Simulation summary

Within HSE06, zinc-blende ZnS (F-43m) (+3% uniaxial strain along [110]) is found to have a calculated minimum direct energy gap of 3.254 eV. Experimentally, unstrained ZnS (zincblende, F-43m) has a band gap of 3.68 eV (300 K). Within HSE06, tetragonal CuK₄TlO₂S (#123) is found to have a calculated minimum direct energy gap of 2.617 eV. orthorhombic Ga₄S₄TeSe (#44) was studied in HSE06, where its calculated minimum direct energy gap equals 3.126 eV and its hole effective mass (harmonic mean over directions) equals 2.096 m_e. Within revPBE0, trigonal Cu₂BaGeS₄ (#152) ((0001) in-plane biaxial strain of +1.6%, no out-of-plane cell relaxation) is found to have a calculated minimum direct energy gap of 3.104 eV. Experimentally, unstrained Cu2BaGeS4 (P3121) has a band gap of 2.47 eV (powder). Within WC, rock-salt NaCl (Fm-3m) (+2.4% biaxial strain in the (110) plane) is found to have a calculated minimum direct energy gap of 4.856 eV. In experiments on unstrained NaCl (Fm-3m), the band gap is 8.8 eV (single crystal, approximate, from Wannier-Mott exciton series limit). Within r2SCAN, lithium niobate-type zinc metagermanate (shear strain of +3.6% between the [11̄00] and [112̄0] directions) is found to have a calculated minimum direct energy gap of 2.406 eV. tetragonal GaAg₂LuS₄ (#82) was studied in MS-B86bl, where its calculated minimum direct energy gap equals 1.973 eV. Within HSE06, rhombohedral ordered Ge₀.₇Si₀.₃ (#160) ((112̄0) biaxial strain, ε = +1.6%) is found to have a calculated minimum direct energy gap of 1.085 eV, an E_strain of 6.474 meV per atom and an average in-plane stress (σ_xx + σ_yy)/2 (tensile > 0) of 2.876 GPa. Au3VSe4 (P-43m) was studied in LDA (remark: doubtful: the gap is so narrow that the bands may be crossed or inverted), where its calculated minimum direct energy gap equals 0.554 eV. cubic argon (Ar) (#223) (under 3 GPa) was studied in RS-DDH, where its calculated minimum direct energy gap equals 13.41 eV. In the lab, Ar (fcc, Fm-3m) at ambient pressure shows a band gap of 14.19 eV. trigonal Al₂GaPAs₂ (#156) was studied in WC, where its calculated minimum direct energy gap equals 1.290 eV. tetragonal Cs₂PoI₆ (#87) ((001) biaxial strain, ε = +3%) was studied in HSE06, where its calculated minimum direct energy gap equals 2.323 eV.